DFT results

Compound  Space group  System  Theory  Remark  Calculated band gap [eV]  measured
HgCN2  R-3m  -  MS-PBEl  -  0.76  -
Sn2AuPdCu2  I4mm  1/1 superlattice  HSE06  -  0.00  -
PtIrCaGe2  P4/nmm  -  HSE12s  -  0.00  -
CdNb2Zr  P42/mmc  -  HISS  -  0.00  -
PbLi2PH  Cmcm  -  PBEsol  -  0.00  -
hexagonal Gd2O3  P-3m1  -  DSH  doubtful: the k-points may have missed a band edge, or a crossing of bands  6.53  Gd2O3 (Ia-3): band gap 5.4 eV (at an unstated temperature)
Cr3Si-type Nb3Si  -  -  PBEsol+DMFT  -  0.00  band gap 0 eV (a metal, no gap)
Po2Bi2S  -  sheet, two monolayers in the same orientation, polonium above sulfur  HSE06+D3  -  0.75  -